Calculated properties

Task: estimate the DFT (r2SCAN) result for gamma′-Co$_3$Ta.
Answer: density of states within about 0.2 eV of the Fermi energy 0.688 states/eV per atom and mean magnitude of the group velocity on the Fermi surface 3.051 10⁵ m/s

Task: estimate the hybrid DFT (HSE06) result for Ni$_3$MgS$_4$ in P$\bar{4}$3m, cubic (under +3% shear between [001] and [110]).
Answer: density of states within about 0.2 eV of the Fermi energy 0.539 states/eV per atom, ΔE vs. the undeformed cell 0.475 meV/atom and stress in shear 0.356 GPa

Q: What does rMS-RPBEl give for Ag$_2$Rh$_3$Sb in P$\bar{3}$m1, trigonal ((0001) in-plane biaxial strain of +2.4%)?
A: The density of states within about 0.2 eV of the Fermi energy is 0.947 states/eV per atom.

Q: What does TM give for TiCuGe in I4/mmm, tetragonal?
A: The density of states within about 0.2 eV of the Fermi energy is 0.359 states/eV per atom.

Q: What does DFT (r2SCAN) give for GaCo$_2$Sr$_2$Ge in P4mm, tetragonal (at the lattice parameters of Sr$_2$Ir$_2$GaGe)?
A: The density of states within about 0.2 eV of the Fermi energy is 0.665 states/eV per atom, the spin polarization near the Fermi level is 7.54 % and the maximum local spin moment is 0.805 μ_B.

Q: What does DFT (PBEsol) give for Al8Ge in I4/mmm?
A: The density of states within about 0.2 eV of the Fermi energy is 0.401 states/eV per atom.

Q: What does DFT (r2SCAN) give for MoV$_4$Zr in F$\bar{4}$3m, cubic (remark: doubtful: the average over energy may be far from the value at the Fermi level itself, and can even change the other way)?
A: The density of states within about 0.2 eV of the Fermi energy is 1.397 states/eV per atom.

Task: estimate the WC result for Cu$_2$LaBaSb$_2$ in P$\bar{3}$m1, trigonal.
Answer: density of states within about 0.2 eV of the Fermi energy 0.588 states/eV per atom

Task: estimate the HISS+SOC result for SnInSb in F$\bar{4}$3m, cubic.
Answer: density of states within about 0.2 eV of the Fermi energy 0.550 states/eV per atom and mean magnitude of the group velocity on the Fermi surface 10.64 10⁵ m/s

Experiment gives unstrained Ni0.5Pt0.5 (alloy, Fm-3m) an ordered moment of 0.28 μB (for Ni, magnetic diffuse neutron scattering).
Task: estimate the DFT (r2SCAN) result for PtNi in R-3m (on the lattice of CuNi).
Answer: density of states within about 0.2 eV of the Fermi energy 0.670 states/eV per atom, mean magnitude of the group velocity on the Fermi surface 5.784 10⁵ m/s, spin polarization near the Fermi level -56.15 % and maximum local spin moment 0.792 μ_B

Task: estimate the hybrid DFT (HSE06) result for CaPd2Sn in R-3m (+4.5% uniaxial strain along [1-100]).
Answer: density of states within about 0.2 eV of the Fermi energy 0.425 states/eV per atom, mean magnitude of the group velocity on the Fermi surface 8.248 10⁵ m/s and applied uniaxial stress (σ > 0 for tension) 4.090 GPa

Task: estimate the MS1 result for ScGe$_2$ in Cmcm, orthorhombic (+3.6% axial strain along [001] at fixed cross-section).
Answer: density of states within about 0.2 eV of the Fermi energy 0.380 states/eV per atom

Task: estimate the DFT (r2SCAN) result for Ga$_3$Ru$_2$Sr in P6/mmm, hexagonal (at the lattice parameters of CaRu$_2$Ga$_3$) (remark: doubtful: the average over energy may be far from the value at the Fermi level itself, and can even change the other way).
Answer: density of states within about 0.2 eV of the Fermi energy 0.720 states/eV per atom

Task: estimate the DFT (PBEsol) result for CuPdRhZr in Pmmm, orthorhombic.
Answer: density of states within about 0.2 eV of the Fermi energy 0.204 states/eV per atom and mean magnitude of the group velocity on the Fermi surface 4.056 10⁵ m/s

Task: estimate the HSEsol+SOC result for MoAs in P$\bar{6}$m2, hexagonal.
Answer: density of states within about 0.2 eV of the Fermi energy 0.325 states/eV per atom and mean magnitude of the group velocity on the Fermi surface 7.077 10⁵ m/s

Task: estimate the hybrid DFT (HSE06) result for NbZrS$_3$Te in P3m1, trigonal.
Answer: density of states within about 0.2 eV of the Fermi energy 0.450 states/eV per atom